Computed values

- Mg<sub>4</sub>As<sub>2</sub>O<sub>9</sub> (space group P-3), under 8 GPa: PBE average electron effective mass 0.39 m_0
- Li<sub>2</sub>HfF<sub>6</sub> (space group P-31m): HSE06@PBE theoretical E<sub>g</sub>^dir 10.35 eV
- ordered Cd<sub>0.5</sub>Zn<sub>0.5</sub>GeO<sub>2</sub> (space group Cm): rev-vdW-DF2 theoretical E<sub>g</sub>^dir 1.927 eV
- W<sub>2</sub>NbCrN<sub>4</sub> (space group P3m1), under biaxial strain of +1% in the (0001) plane: r2SCAN electronic DOS in a window of about ±0.4 eV centered on the Fermi energy 0.484 states/eV per atom, half-trace of the in-plane stress tensor (compression negative) 7.132 GPa
- Sc2TaNbO8 (space group P2), -1.5% uniaxial strain along [001]: r2SCAN volume 11.6 Å3/atom
- kesterite Cu<sub>2</sub>ZnSnS<sub>4</sub>, under biaxial strain of -0.8% in the (001) plane: PBEsol volume 19.4 Å3/atom [experiment: unstrained Cu2ZnSnS4 (I-4): volume 20.02 Å³/atom (293 K, diffraction)]
- CuZnO<sub>2</sub> (space group P-4m2): optB88-vdW (remark: doubtful) volume 12.0 Å3/atom
- ZrHf<sub>2</sub>NbN<sub>4</sub> (space group Cmmm): PET-MAD-S 1.6 (machine-learned potential) G<sub>Hill</sub> 109.8 GPa, Hill Young's modulus E<sub>H</sub> 283.9 GPa, Voigt-Reuss-Hill Poisson ratio ν<sub>VRH</sub> 0.293, longitudinal sound speed in the polycrystalline material 5.914 km s⁻¹, transverse sound velocity v<sub>t</sub> of the polycrystalline aggregate 3.200 km s⁻¹, Debye temperature Θ<sub>D</sub> from the average sound velocity 470.2 K